First-principles data

Neutral interstitial Cs (Cs_i) in CsHgAlF6 (P312) (27-atom supercell, referenced to the pure elements) was studied in DFT-HSE06, where its ΔE_f equals -1.56 eV.
NaCl-type calcium telluride was studied in DFT-PBEsol, where its arithmetic mean of the Voigt and Reuss shear moduli equals 25.37 GPa, its VRH Young's modulus equals 62.99 GPa, its stiffness matrix element C11 equals 94.08 GPa, its stiffness matrix element C12 equals 13.87 GPa, its stiffness matrix element C44 equals 18.51 GPa and its VRH Poisson's ratio equals 0.241.
Ni6Zn2N(111) surface (Fm-3m) (4.2 Å slab) was studied in DFT-HSE06 (remark: doubtful: it includes the strain energy of another functional's geometry), where its surface formation energy equals 1.95 J/m^2.
The (001) surface of Ru2CuAl3 (Pmma) (12.6 Å film) was studied in DFT-r2SCAN, where its vacuum work function equals 4.81 eV.
Within DFT-HSE06, Ag5Al(10-10) surface (P-62m) (12.8 Å slab) (remark: doubtful) is found to have a vacuum work function of 4.10 eV.
A neutral Ag-on-Ta antisite (Ag_Ta) in Ta2AgAl3 (P6_3/mmc) (36-atom supercell, referenced to the pure elements) was studied in r²SCAN+SOC (remark: doubtful: it includes the strain energy of another functional's geometry), where its ΔE_f equals 2.25 eV.
A neutral vacancy on the Au sublattice (V_Au) (next to 8 Au, 1 Hf and 3 In) in HfAu6In (C2/m) (simulation box of 32 atoms) was studied in EV93, where its electronic density of states near the Fermi level (within about 0.4 eV) equals 0.274 states/eV per atom.
Within r²SCAN+SOC, Ti replacing Sc (Ti_Sc) in Sc2CoAl8 (P4/mmm) (1/8 substitution) is found to have an energy of substitution of 0.35 eV.
corundum-type indium sulfide was studied in DFT-HSE06, where its cell length a equals 6.587 Å and its unit-cell edge length c equals 17.67 Å. In the lab, In2S3 (R-3c) shows a = 6.561, c = 17.57 Å (diffraction).
Within MACE-MPA-0 (machine-learned potential), Cd replacing Al (Cd_Al) (11-fold site) in Ni6ZnAl8 (R-3) (1/16 substitution) is found to have an energy of substitution of 1.43 eV.
Within DFT-PBEsol, Mn2Fe(100) surface (C2/m) (8.6 Å slab) (remark: doubtful) is found to have a nearest-neighbor distance averaged over all atoms of 2.360 Å, a film thickness measured between the outermost atomic centers of 7.538 Å and a minimum distance between any two atoms of 2.316 Å.
Na substituting for Zr (site 1 of 4) in Zr5Te6 (P-3m1) (1 in 15) was studied in PET-OMat-S (machine-learned potential), where its energy of substitution equals 1.21 eV.
A neutral Mn-on-Fe antisite (Mn_Fe) in MnFeSi2 (P4/mmm) (simulation box of 32 atoms) was studied in r²SCAN+rVV10, where its electron spin polarization in an energy window around E_F equals -42.11 %, its total spin magnetic moment of the cell equals 5.935 Bohr magnetons and its maximum local spin moment equals 1.886 Bohr magnetons.
Within DFT-r2SCAN, Ta4IrCo (P4/mcc) is found to have a cell volume per atom of 16.3 A^3/atom.
Within DFT-PBEsol, TaPt2Se2S3Te (Cm) is found to have an electronic density of states near the Fermi level (within about 0.4 eV) of 0.307 states/eV per atom.
Within HISS, Fe replacing Cu (Fe_Cu) (4-fold site) in Mn3Cu3Se8 (R-3m) (1/6 substitution) is found to have a total spin magnetic moment of the cell of 19 Bohr magnetons and a maximum local spin moment of 3.919 Bohr magnetons.
A neutral In-on-Cr antisite (In_Cr) in InCrO3 (R-3) (simulation box of 40 atoms) was studied in r²SCAN+rVV10, where its total spin magnetic moment of the cell equals 21 Bohr magnetons and its maximum local spin moment equals 2.585 Bohr magnetons.
Within DFT-r2SCAN, NbV4Mn5(101) surface (P4/mmm) (8.5 Å slab) is found to have a nearest-neighbor distance averaged over all atoms of 2.351 Å, a film thickness measured between the outermost atomic centers of 7.602 Å and a minimum distance between any two atoms of 2.212 Å.
Within HSEsol, a free-standing 2D crystal of Ti2ZrMoSe8 (C2/m) (2-layer) is found to have a maximum local spin moment of 1.790 Bohr magnetons.
Within DFT (LDA), a free-standing 2D crystal of Ca2MnBr6 is found to have an ionization energy of 6.40 eV.
Within DFT (LDA), CaNiAgGe (P4/nmm) (remark: doubtful: it includes the strain energy of another functional's geometry) is found to have an E_f of -0.37 eV per atom.
La4HfTi2O12 (R-3) was studied in MACE-MPA-0 (machine-learned potential), where its E_f equals -3.55 eV per atom.
CoPdZnO4 (Imma) was studied in DFT-r2SCAN, where its cell length a equals 5.754 Å, its lattice parameter b equals 5.835 Å and its unit-cell edge length c equals 8.723 Å.
Within DFT-PBEsol, vanadium replacing Ti in Ti2Ru (I4/mmm) (1/18 substitution) is found to have an electronic density of states near the Fermi level (within about 0.4 eV) of 0.930 states/eV per atom.